We ran BLYP on HfGeO₄ [#65] (+5.4% shear strain between [001] and [100]) (remark: without LO-TO splitting) and found that its top zone-centre optical mode is 759 1/cm. We ran optB88-vdW on 1T-PdSe₂ [#164] (remark: doubtful: it includes the strain energy of another functional's geometry) and found that its heat of formation is -0.27 eV atom⁻¹. We ran HSE06 on Sc₇InN₈ [#10] and found that its calculated Eg is 1.43 eV. We ran MACE-MPA-0 (machine-learned potential) on MoReSe₄ [#187] (remark: doubtful: it includes the strain energy of another functional's geometry) and found that its heat of formation is -0.38 eV atom⁻¹. We ran PBEsol on MnNb2O6 [P42/mnm] and found that its largest on-site spin moment is 4.228 μ_B. We ran PBEsol on Ga₂Al₄PAs₅ [#156] (+3.6% shear strain between [0001] and [1-100]) and found that its nearest-neighbor distance averaged over all atoms is 2.426 Å, its shortest P–neighbor distance in the first coordination shell is 2.381 Å and its d_max from P to its first coordination shell is 2.415 Å. We ran PET-OMat-S (machine-learned potential) on CuTiO₂ [#166] (+1.5% biaxial strain in the (0001) plane) and found that its V/N is 11.7 Å³/atom. When hcp Pd is calculated with r2SCAN, the average electron speed at the Fermi level is 2.584 10⁵ m/s. When CuIn₂ [#38] is calculated with MS2, the DOS near EF (about ±0.2 eV) is 0.385 states/eV per atom. We ran r2SCAN+D3(BJ) on Li₂S [#136] (remark: doubtful) and found that its reciprocal of the direction-averaged inverse hole effective mass is 0.884 m_e. When Ta2VN3 [P-6] is calculated with LDA, the heat of formation is -1.47 eV atom⁻¹. When a 2D sheet of Ga₃TeSeS (+1.5% biaxial strain in its plane) is calculated with r2SCAN, the E_vac − E_CBM is 3.96 eV. We ran PBEsol on CrFeCo4Ge2 [R-3m] (+2% biaxial strain in the (0001) plane, other dimensions held) and found that its magnetic moment per atom is 1.25 μB/atom. When MgCu2 [I4/mmm] (+3% uniaxial strain along [100], other dimensions held) is calculated with PBE+D3(BJ) (remark: doubtful), the strain energy is 3.224 meV atom⁻¹. When antiperovskite MnFe₃N is calculated with PBEsol, the DOS spin polarization near EF is -13.15 % and the largest on-site spin moment is 3.510 μ_B. We ran bond-order (force field) on Cd5Se2Te3 [I-4m2] (at 2 GPa) and found that its V/N is 30.0 Å³/atom. We ran LDA on BaSrOSe [#123] (on the lattice of BaSrOS) (remark: doubtful) and found that its electron band mass is 0.33 m_e. When CuScSn₂O₆ [#146] is calculated with MACE-MPA-0 (machine-learned potential) (remark: without LO-TO splitting), the top zone-centre optical mode is 584 1/cm. We ran PBEsol on CaIn₂SiGe [#107] and found that its calculated Eg is 0.00 eV. We ran PBEsol on Hf₆VSiC₄ [#187] and found that its heat of formation is -0.71 eV atom⁻¹. When MgCdZnO₃ [#156] (-2% biaxial strain in the (11-20) plane) is calculated with PBEsol (remark: doubtful), the reciprocal of the direction-averaged inverse hole effective mass is 1.086 m_e. When CaZrPd₂Pb [#65] is calculated with PET-OMAD-S (machine-learned potential), the heat of formation is -0.60 eV atom⁻¹. Experimentally, Fe2P (P-62m) has an ordered moment of 1.7 μB (single crystal, for Fe, 77 K, polarized neutron diffraction at liquid-nitrogen temperature). When Fe₂P [#129] is calculated with WC, the DOS near EF (about ±0.2 eV) is 1.003 states/eV per atom, the DOS spin polarization near EF is -52.86 % and the largest on-site spin moment is 1.666 μ_B. We ran PET-MAD-S 1.6 (machine-learned potential) on Mg2AsF [R3m] and found that its heat of formation is -1.54 eV atom⁻¹.